DFT results

- Cs3Cu2Cl3IBr [No. 119]: PET-MAD-S 1.6 (machine-learned potential) volume 35 Å³ per atom
- CuAlTe2 [I-42d], -0.75% uniaxial strain along [001]: DFT-HSE06 volume 28 Å³ per atom
- wurtzite CdS, biaxially strained by +2% in the (10-10) plane: Stillinger-Weber (force field) volume 26 Å³ per atom [measured: unstrained CdS (P63mc): volume = 25.12 Å³/atom (diffraction)]
- Cs3K2AgSb2 [No. 166], biaxially strained by -2.4% in the (10-10) plane: DFT-PBEsol volume 39 Å³ per atom
- PtNi [No. 166], (10-11)-layered antiferromagnetic order: DFT-PBEsol volume 13 Å³ per atom
- CaPt3B [No. 99]: PET-OMat-S (machine-learned potential) volume 16 Å³ per atom
- ZrS [No. 194]: DFT (LDA) volume 17 Å³ per atom [measured: ZrS (P4/nmm): volume = 19.88 Å³/atom (diffraction)]
- Sr2Rh4NiP3 [No. 115], biaxially strained by -1% in the (100) plane: SevenNet-0 (machine-learned potential) volume 17 Å³ per atom
- Sr5CaO6 [No. 12], biaxially strained by -1% in the (010) plane: DFT-r2SCAN volume 16 Å³ per atom
- Ag4Cu3Al [I4/mmm], +2.4% uniaxial strain along [001]: DFT-PBEsol volume 15 Å³ per atom
- C18H14N2S4 [No. 14]: PET-OMAD-S+D3(BJ) (machine-learned potential) volume 11 Å³ per atom [measured: volume = 11.28 Å³/atom (295 K, diffraction)]
- NaAgCdSeS [No. 156], under uniaxial strain of -1.5% in the [1-100] direction: DFT-PBEsol volume 22 Å³ per atom
- FePdP [P4/nmm]: rVV10 volume 13 Å³ per atom
- Hf2PtS6 [No. 148], at a pressure of 2 GPa: r2SCAN+D3(BJ) volume 20 Å³ per atom
- K2LaYO4 [P2/m]: SCAN+rVV10 volume 17 Å³ per atom
- SrCu2O3 [No. 65]: BEEF-vdW volume 14 Å³ per atom